Computed values

## GaBN2 (P3m1), +1.6% biaxial strain in the (0001) plane, other dimensions held
r²SCAN results
energy relative to the unstrained cell: 7.165 meV/atom
mean in-plane stress, positive in tension: 8.543 GPa

## monoclinic PtReSe<sub>2</sub>Te<sub>2</sub> (No. 6)
AM05 results
remark: doubtful: it includes the strain energy of another functional's geometry
formation energy: 0.0 eV/atom

## orthorhombic SRO (SrRuO<sub>3</sub>) (No. 74)
GGA-PBE results
remark: doubtful
largest spin moment on one atom: 1.360 μB
measured: SrRuO3 (Pnma): ordered moment 1.4 μB (for Ru, neutron powder diffraction)

## tetragonal ordered Sn<sub>0.5</sub>Ge<sub>0.5</sub>C<sub>7</sub> (No. 115), +0.5% (001) biaxial strain
GGA-PBE results
lowest optical phonon at the zone centre (negative if imaginary): 219.0 cm⁻¹
mean electronic relative permittivity: 7.144

## cubic tetrairon nitride (Fe<sub>4</sub>N) (No. 221)
LDA results
volume: 10 Å³/atom
measured: Fe4N (P-43m): volume 10.89 Å³/atom (diffraction)

## monoclinic Al<sub>2</sub>GeSiO<sub>7</sub> (No. 8)
GGA-PBEsol results
remark: doubtful
hole mass (harmonic mean over directions): 1.868 m_e

## rhombohedral ordered AlP<sub>0.5</sub>Sb<sub>0.5</sub> (No. 160)
GGA-PBEsol results
volume: 25 Å³/atom

## trigonal Ga<sub>2</sub>AlP<sub>3</sub> (No. 156), P3m1 ordering, 17% unlike pairs
GGA-PBEsol results
volume: 20 Å³/atom